First-principles data

crystal & symmetry & system & theory & remark & calculated band gap [eV] & lab value \\
\hline
H$_2$CdO$_2$ & - & sheet, biaxial in-plane strain ε = +2% & HSE06@PBE & - & 3.87 & - \\
AlGaN$_2$ & P3m1 & - & HSE06@PBE & - & 4.23 & - \\
CdZnTe2 & P-4m2 & - & GLLB-SC & - & 1.48 & - \\
Rh & Fm$\bar{3}$m & - & PBE+SOC & - & 0.00 & band gap = 0 eV (a metal, no gap) \\
Hf$_3$TiCN$_3$ & I4mm & - & PBEsol & - & 0.00 & - \\
ZnC$_2$S$_4$ & P2$_1$/c & - & r²SCAN+D3(BJ) & doubtful: the gap is so narrow that the bands may be crossed or inverted & 0.10 & - \\
Pd$_2$SbHg & Fm$\bar{3}$m & - & PBE & - & 0.00 & - \\
InAlN$_2$ & P3m1 & - & GW (G0W0 from PBE) & - & 1.71 & Al0.5In0.5N (alloy, wurtzite, P63mc): optical gap = 2.56 eV (film, sputtered on sapphire, degenerate n-type 10^20-10^21 cm-3, Burstein-Moss shifted) \\
InGa$_3$N$_3$As & P3m1 & - & r2SCAN & - & 0.00 & - \\
GaNbO$_4$ & Cmmm & - & PBEsol & - & 1.57 & - \\
MoWO$_6$ & Amm2 & biaxial ε$_∥$ = +1.6%, (001) plane & HSE06@PBE & - & 2.80 & - \\
3C-SiC & F-43m & - & WC & - & 1.27 & band gap = 2.2 eV (3C, bulk) \\
YF$_3$ & Pm$\bar{3}$m & - & PBEsol & - & 7.37 & - \\
Ni$_4$SiGe$_3$ & Pm & biaxial ε$_∥$ = +1.6%, (010) plane & PBE & - & 0.00 & - \\
BaAl$_2$ZrO$_6$ & R32 & - & HSE06 & - & 4.59 & - \\
Pd$_2$GeSi & Pmn2$_1$ & biaxial ε$_∥$ = -1%, (010) plane & PBE & - & 0.00 & - \\
GaAlO$_3$ & R$\bar{3}$ & uniaxial strain ∥ [0001]: +2.4%, transverse dimensions constant & LDA & - & 3.44 & GaAlO3 (alloy, R-3c): band gap = 6.45 eV (film, XPS energy-loss onset) \\
MoVS$_4$ & P$\bar{6}$m2 & biaxial ε$_∥$ = +1%, (0001) plane & LDA (VWN) & - & 0.00 & - \\
SrCa$_3$Zn$_2$P$_4$ & Amm2 & - & PBEsol & - & 0.26 & - \\
Li$_2$TaNbO$_6$ & R$\bar{3}$ & biaxial ε$_∥$ = -1%, (10$\bar{1}$0) plane & HSE06@PBE & - & 4.77 & - \\
Sn2S3Se & P3m1 & -1.5% biaxial strain in the (11-20) plane & PBE0@PBE & - & 1.76 & - \\
HfO$_2$ & P6$_4$22 & at 4 GPa & HSE06@PBE & - & 6.04 & HfO2 (amorphous) at ambient pressure: band gap = 5.7 eV (electron energy loss spectroscopy) \\
MgHgSeTe & Pmm2 & - & LDA & - & 0.47 & - \\
H-LaBO3 & P21/m & +2% uniaxial strain along [001], other dimensions held & HSE06 & - & 6.16 & - \\
NaZnP & P4/nmm & ε_[001] = +3%, uniaxial & GW (G0W0 from PBE) & - & 1.59 & - \\
BaMnAsCl & Cm & +3.6% biaxial strain parallel to (001), zero out-of-plane strain & HSE06 & - & 1.99 & - \\
In$_2$PSb & R3m & at 4 GPa & PBEsol & - & 0.00 & - \\
Ga$_3$As$_2$Sb & P3m1 & - & HSEsol & - & 0.00 & - \\
ScGe$_2$SbSe$_5$ & P3m1 & - & r2SCAN & - & 0.70 & - \\
LaTa3O9 & C2/m & +1% uniaxial strain along [010] & PBE0@PBE & - & 4.82 & unstrained LaTa3O9 (perovskite): band gap = 3.87 eV \\
SnGeSi$_6$ & Cm & biaxial ε$_∥$ = -0.8%, (010) plane & PBE0@PBE & - & 1.45 & - \\
WTi$_4$C$_5$ & R$\bar{3}$m & uniaxial strain ∥ [0001]: +3.6%, transverse dimensions constant & PBE & - & 0.00 & - \\